Computed values

GePb3C3Sn (R3m, rhombohedral) was studied in r2SCAN+SOC, where its volume equals 21.4 Å³ per atom.

Na3InP2 (Ibam) (-1% biaxial strain in the (001) plane) was studied in hybrid DFT (HSE06), where its theoretical band gap equals 1.56 eV. When unstrained Na3InP2 (P21/c) is measured, the band gap is 1.37 eV (powder, UV-Vis reflectance).

Within DFT (r2SCAN), CuAgTa2 (P4mm, tetragonal) is found to have a density of 13.54 g/cm³, a mean distance to the nearest neighbour of 2.740 Å, a lattice constant a of 3.322 Å, a lattice constant c of 5.928 Å and a mean distance from the Ta site to its 14 nearest neighbours of 2.971 Å.

Within MACE-MPA-0 (machine-learned potential), Ni4Pt3PdGe2Si2 (I4mm, tetragonal) is found to have a transverse speed of sound in a polycrystal of 1.747 km/s and an elastic Debye temperature of 248.2 K.

NbInNa2O4 (I-42m, tetragonal) was studied in GAM (remark: doubtful: it relaxed to a cell whose proportions differ from the given one's by over 8%), where its electron effective mass equals 0.69 electron masses.

Within DFT (r2SCAN), pyrite-type PtP2 (Pa-3) is found to have a volume of 15.6 Å³ per atom. In experiments on it, the volume is 15.40 Å³/atom (diffraction).

Within HSE06+BSE, SbAlO3 (R3m) is found to have a refractive index at 589 nm with excitons of 2.405.

Within DFT (PBEsol), InTlSeCl6 (I-4, tetragonal) (at the lattice parameters of TlInSeBr6) is found to have a mean electronic relative permittivity of 4.245 and a long-wavelength refractive index (mean over directions) of 2.060.

Pb3FeSeTe3 (R3m, rhombohedral) was studied in DFT (PBEsol) (remark: not the ground state), where its density of states within about 0.2 eV of the Fermi level equals 0.675 states/eV per atom, its spin polarisation near the Fermi level equals -72.38 % and its largest spin moment on one atom equals 3.255 μB.

Within MACE-MPA-0 (machine-learned potential), cubic potassium zinc fluoride (P = 10 GPa) is found to have a volume of 12.6 Å³ per atom. Experiment gives KZnF3 (Pm-3m) at ambient pressure a volume of 13.29 Å³/atom (diffraction).

TlRb2NaF6 (R-3, rhombohedral) ((0001) plane strained biaxially by -0.75%) was studied in DFT (r2SCAN) (remark: without LO-TO splitting), where its highest zone-center phonon equals 492 cm⁻¹.

In2GaNaCl6 (R-3, rhombohedral) was studied in rev-vdW-DF2, where its formation energy equals -1.27 eV per atom.

LiC2O2 (C2/m) (+2% biaxial strain in the (010) plane) was studied in hybrid DFT (HSE06), where its lattice constant a equals 7.467 Å, its lattice constant b equals 9.405 Å, its lattice constant c equals 3.415 Å, its density equals 1.801 g/cm³, its mean distance to the nearest neighbour equals 1.392 Å and its shortest distance from O to its first shell of neighbours equals 1.245 Å. Experiment gives LiC2O2 (C2/m) a = 7.107, b = 9.563, c = 3.297 Å (295 K, X-ray powder diffraction, on the paper's own axes).

NbW3 (P4/mmm) was studied in hybrid DFT (HSE06), where its lowest optical phonon at the zone centre (negative if imaginary) equals 156.2 cm⁻¹.

Within DFT (PBEsol), Mn2TbB2 (I4/mmm, tetragonal) (remark: not the ground state; without LO-TO splitting) is found to have a highest zone-center phonon of 551 cm⁻¹.

Cu2AgNi3O6 (C2/m) was studied in PBEsol+SOC, where its density of states within about 0.4 eV of the Fermi level equals 0.465 states/eV per atom, its largest spin moment on one atom equals 1.210 μB and its largest orbital moment on one atom, in size equals 0.102 μB.

BaPd2Ga (R-3m) was studied in DFT (r2SCAN) (remark: doubtful), where its Drude plasma energy (along c) equals 2.210 eV.

sodium hydrosulfide (NaHS) (P21/m, monoclinic) was studied in hybrid DFT (HSE06), where its theoretical band gap equals 4.34 eV.

TiCaBaSe4 (P4/nbm, tetragonal) was studied in SevenNet-0 (machine-learned potential) (remark: doubtful: the cell is unstable against strain in DFT), where its elastic constant C11 equals 28.59 GPa, its elastic constant C12 equals 8.14 GPa, its elastic constant C13 equals 10.03 GPa, its elastic constant C33 equals 47.44 GPa and its elastic constant C44 equals -132.8 GPa.

A15-type V3Ge (ε_[110] = -2.4%, uniaxial) was studied in SevenNet-0 (machine-learned potential), where its energy relative to the unstrained cell equals 3.470 meV/atom and its uniaxial stress, positive in tension equals -3.406 GPa.

Within DD-PBE0, 2H-gallium(II) sulfide (ε_[11-20] = +3%, uniaxial) is found to have a theoretical smallest direct gap of 2.533 eV. Measurements on unstrained GaS (P63/mmc) find a smallest direct gap of 3.05 eV.

Within r2SCAN+SOC, AlZn2Au3 (Cmmm, orthorhombic) (P = 7.5 GPa) is found to have a volume of 14.9 Å³ per atom.

Within DFT (PBEsol), Mg2ScAl3O8 (Cm) is found to have a static dielectric constant of 18.3.

Within hybrid DFT (HSE06), Sc2S (P-3m1, trigonal) (ε_[1-100] = +3.6%, uniaxial) is found to have a lowest optical phonon at the zone centre (negative if imaginary) of 178.6 cm⁻¹.